According to r2SCAN meta-GGA, FeGeSi [Ima2] (magnetic ordering: ferromagnetic) has a magnetization M of 0.41 μ_B/atom.
At the PBE+D3(BJ) level, HfZrS4 [P-3m1] shows a lattice parameter along the a axis of 3.619 angstrom, a c-axis lattice parameter of 11.46 angstrom, a mass per unit volume of 5.084 g/cm^3, an avg. NN distance rNN of 2.548 angstrom, a shortest Hf–neighbor distance in the first coordination shell of 2.544 angstrom and a longest center-to-vertex distance in the Hf coordination polyhedron of 2.544 angstrom.
According to r2SCAN meta-GGA, BiMn2As [P-6m2] (remark: doubtful: it includes the strain energy of another functional's geometry) has an E_form of -0.12 eV per atom.
In experiments on HfO2 (P21/c), the Debye temperature is 484 K (polycrystal, from elastic constants, from sonic-resonance elastic moduli). At the DFT (PBEsol) level, hafnium(IV) oxide [Pa-3] shows a polycrystalline longitudinal sound velocity of 6.228 km s⁻¹, a vt (polycrystal) of 3.224 km s⁻¹ and a Debye characteristic temperature from elastic data of 479.9 K.
According to revTPSS, Pb2ZrHfO6 [P4mm] (at 7.5 GPa) has a calculated energy band gap of 2.20 eV.
At the vdW-DF-C09 level, HfZrSr2O6 [Amm2] (Amm2 starting geometry) shows a calculated energy band gap of 3.54 eV.
In experiments on SiC (P63mc), the band gap is 3.0 eV (6H, 300 K, indirect). According to HSE06 hybrid DFT, 6H-carborundum (P63mc before relaxation) has a calculated energy band gap of 2.95 eV.
According to DFT (PBEsol), Ni7IrSi8 [Cm] has an E_form of -0.61 eV per atom.